Simulation summary

Experimentally, BaAu (Pnma) has a = 8.331, b = 4.931, c = 6.393 Å (diffraction, on the paper's own axes). Within r2SCAN meta-GGA, BaAu (Pnma) (+0.75% uniaxial strain along [010]) is found to have an a-axis length of 8.323 angstrom, a b of 5.032 angstrom, a c-axis length of 6.388 angstrom, a volumetric mass density of 8.300 g/cm³, an average distance from each atom to its closest neighbor of 3.275 angstrom and a minimum distance from Ba to its nearest neighbors of 3.405 angstrom.

CdGa4Sb4S (R3m) was studied in HSE06 hybrid DFT, where its computed energy gap equals 0.76 eV.

Within HSE06 hybrid DFT, CaCdGa3 (I-4m2) is found to have an average volume per atom of 21.3 Å³/atom.

Within PBEsol+SOC, VCuCd2 (P4/mmm) (in the VCuGa2 lattice) is found to have a magnetic moment of 0.25 μB per atom.